DFT results

Crystal	Symmetry	System	Method	Remark	Result	experiment
C9H9ClO3	P21	at 1 GPa	MS0	doubtful	mean electron effective mass 6.27 m_e	-
LaCuGa3	I4mm	uniaxial strain ε = +2% along [110]	DFT-PBEsol	-	density of states within about 0.2 eV of the Fermi level 0.329 states/eV per atom; energy relative to the unstrained cell 2.327 meV/atom	-
HfSiGe2O8	C2/m	-	DFT-r2SCAN	-	volume 9.6 Å³/atom	-
OsNi6Cu	P4/mmm	-	DFT-PBEsol	-	density of states within about 0.2 eV of the Fermi level 1.242 states/eV per atom; shear modulus (Hill average) 109.4 GPa; Young's modulus (Hill average) 285.9 GPa; elastic constant C11 340.7 GPa; elastic constant C12 204.4 GPa; elastic constant C13 199.5 GPa	-
InSe	-	sheet	DFT-r2SCAN	-	ionization energy 6.22 eV	-
ZrMn2	Fd-3m	-	DFT-PBEsol	-	volume 13.8 Å³/atom	-
InGa7Se5S3	P3m1	at 4.5 GPa	rev-vdW-DF2	-	hole mass (harmonic mean over directions) 0.226 m_e	-
LaAlSi2	P-3m1	-	DFT-PBEsol	-	lattice constant a 4.154 Å; lattice constant c 11.29 Å; density 4.372 g/cm³; mean distance to the nearest neighbour 2.620 Å	a = 4.196, c = 11.437 Å (diffraction)
HfPdFeGa	I-4m2	sheared by +1.2% between the [001] and [110] axes	DFT-r2SCAN	-	net magnetic moment 0.00 μB/atom	-
BaVAsO6	P-31c	-	PET-MAD-S 1.6+D3(BJ) (machine-learned potential)	-	bulk modulus 112 GPa	-
Cd2HgS2Te	Cm	-	Stillinger-Weber (force field)	-	shear modulus (Hill average) 26.87 GPa; Young's modulus (Hill average) 69.33 GPa; Poisson's ratio (Hill average) 0.290; longitudinal speed of sound in a polycrystal 3.835 km/s; transverse speed of sound in a polycrystal 2.084 km/s; elastic Debye temperature 229.0 K	-
scandium(III) oxide (Sc2O3)	R3m	-	DFT-PBEsol	-	lowest optical phonon at the zone centre (negative if imaginary) 137.3 cm⁻¹; mean electronic relative permittivity 4.726; long-wavelength refractive index (mean over directions) 2.174; birefringence (extraordinary less ordinary index) -0.062	Sc2O3 (Ia-3): electronic permittivity = 4 (from n squared), refractive index = 1.88 (at 550 nm)